DFT results

| formula | space group | method | mean atomic volume [Å3/atom] | experimental value |
|---|---|---|---|---|
| HgCl | I4/mmm | r2SCANh | 28 | volume = 27.35 Å³/atom (diffraction) |